Formula  Symmetry  Case  Method  Result  experiment
Ga1 H1 K1 P1  P3m1  -  DFT-HSE06  computed min. direct gap 2.738 eV  -
rhombohedral KNbO3  R3m  -  DFT (LDA)  computed min. direct gap 2.752 eV  -
zinc oxide  R3m  +3% uniaxial deformation along [0001]  DFT-r2SCAN  computed min. direct gap 1.117 eV  unstrained ZnO (P63mc): band gap 3.4 eV
Cd2 Hg1 Mg2 Te5  R3m  at 3 GPa  DD-RSH-CAM+SOC  computed min. direct gap 1.549 eV  -
monoclinic copper germanium sulfide  Cc  -0.8% uniaxial deformation along [001]  DFT-HSE06  computed min. direct gap 1.277 eV  unstrained Cu2GeS3 (Cc): band gap 1.65 eV (powder, 295 K, quantum-efficiency edge)
Bi3SbSe6  R3m  -  HSE06+D3(BJ)  computed min. direct gap 0.419 eV; reciprocal of the direction-averaged inverse hole effective mass 0.138 m_e  -
Ba1 Cu2 Hf1 S4  I222  +1.2% uniaxial deformation along [100]  DFT-PBEsol  computed min. direct gap 1.374 eV  -
YAsSe4  P-1  at 0.5 GPa  vdW-DF-cx  computed min. direct gap 0.564 eV  -